With EAM (force field), we obtain for TiTaMoAl [#216] (remark: without LO-TO splitting) a highest zone-center phonon of 269 cm⁻¹.
With r2SCAN, we obtain for tetragonal perovskite SrHfO$_3$ ((001) plane strained biaxially by +3%) (remark: without LO-TO splitting) a highest zone-center phonon of 821 cm⁻¹.
Calculations on HgPbS2 [P-4m2] (at 2 GPa) with rVV10 (remark: without LO-TO splitting) yield a highest zone-center phonon of 254 cm⁻¹.
Calculations on BaTiP$_2$S$_8$ [#147] ((0001) plane strained biaxially by +4.5%) with PBEsol (remark: without LO-TO splitting) yield a highest zone-center phonon of 595 cm⁻¹.
Calculations on Mo$_3$STe$_5$ [#156] with rVV10 (remark: without LO-TO splitting) yield a highest zone-center phonon of 306 cm⁻¹.
Calculations on NbNi2Ga [P4/mmm] with PBEsol (remark: without LO-TO splitting) yield a highest zone-center phonon of 246 cm⁻¹.
Measurements on unstrained AgCNS (C2/c) find a highest zone-centre phonon of 2150 cm⁻¹ (powder, Raman). With PBEsol, we obtain for AgCNS [R3m] (+1.5% uniaxial strain along [1-100], other dimensions held) (remark: without LO-TO splitting) a highest zone-center phonon of 2161 cm⁻¹.
Calculations on W$_2$IrPt [#25] with PET-OMat-S (machine-learned potential) (remark: without LO-TO splitting) yield a highest zone-center phonon of 184 cm⁻¹.
With PET-MAD-S 1.6 (machine-learned potential), we obtain for TaIr$_2$Cu [#139] (remark: without LO-TO splitting) a highest zone-center phonon of 185 cm⁻¹.
Calculations on Pd2B [Pnnm] (-1% uniaxial strain along [001]) with r2SCAN (remark: without LO-TO splitting) yield a highest zone-center phonon of 578 cm⁻¹.
With r2SCAN, we obtain for Rb$_2$CuAgZn$_2$Se$_4$ [#12] (-1.6% [100] uniaxial strain) (remark: without LO-TO splitting) a highest zone-center phonon of 311 cm⁻¹.
With PBEsol, we obtain for stannite Cu$_2$CdSiTe$_4$ [#121] (-2% [100] uniaxial strain) (remark: without LO-TO splitting) a highest zone-center phonon of 351 cm⁻¹.